Task: estimate the SevenNet-l3i5 (machine-learned potential) result for Ca2Mg3Au (R-3m, no. 166) (remark: without LO-TO splitting).
Answer: highest Γ-point phonon frequency 283 cm-1

Task: estimate the DFT (PBEsol) result for PbSi4C5 (Imm2, no. 44) (remark: doubtful).
Answer: average high-frequency dielectric constant 8.579, directionally averaged lattice thermal conductivity κL at room temperature 108.4 W/mK, direction-averaged lattice contribution to the thermal conductivity at room temperature with every element isotopically pure 116.4 W/mK and orientationally averaged refractive index in the long-wavelength limit 2.929

Q: What does r2SCAN-L give for AgCuGa2 (I4/mmm, no. 139)?
A: The electronic DOS in a window of about ±0.2 eV centered on the Fermi energy is 0.324 states/eV per atom and the mean magnitude of the group velocity on the Fermi surface is 10.65 10⁵ m/s.

Q: What does r2SCAN meta-GGA give for Ga2Al3P2Sb3 (R3m, no. 160) (at 3 GPa)?
A: The volume is 24.4 A^3/atom.

Q: What does revTPSS give for V2O (P-3m1, no. 164)?
A: The volume is 10.4 A^3/atom.

Q: What does r2SCAN-L give for GaSbNP (P3m1)?
A: The electronic DOS in a window of about ±0.2 eV centered on the Fermi energy is 0.347 states/eV per atom.

Q: What does r2SCAN+D3(BJ) give for Y2OS2 (Cmc21) (remark: doubtful)?
A: The volume is 19.3 A^3/atom.
Measurements on Y2OS2 (P21/c) find a volume of 19.20 Å³/atom (293 K, diffraction).

Task: estimate the SevenNet-l3i5 (machine-learned potential) result for AlGa2PSb2 (I-4m2, no. 119) (remark: without LO-TO splitting).
Answer: highest Γ-point phonon frequency 324 cm-1

Q: What does DFT (PBEsol) give for Pd4Se (P-42_1c, no. 114)?
A: The lowest zone-center optical phonon frequency (negative if imaginary) is 67.23 cm-1.

Q: What does DFT-LDA give for CaZn2AlSi (I-4m2, no. 119)?
A: The electronic DOS in a window of about ±0.2 eV centered on the Fermi energy is 0.184 states/eV per atom.

Q: What does r2SCAN meta-GGA give for LaCuSnS3 (Ama2, no. 40) (remark: doubtful: it includes the strain energy of another functional's geometry)?
A: The formation energy from the elements is -1.23 eV per atom.

Task: estimate the DFT (PBEsol) result for Pb3Zn2SeTe4 (R3m, no. 160).
Answer: volume 27.8 A^3/atom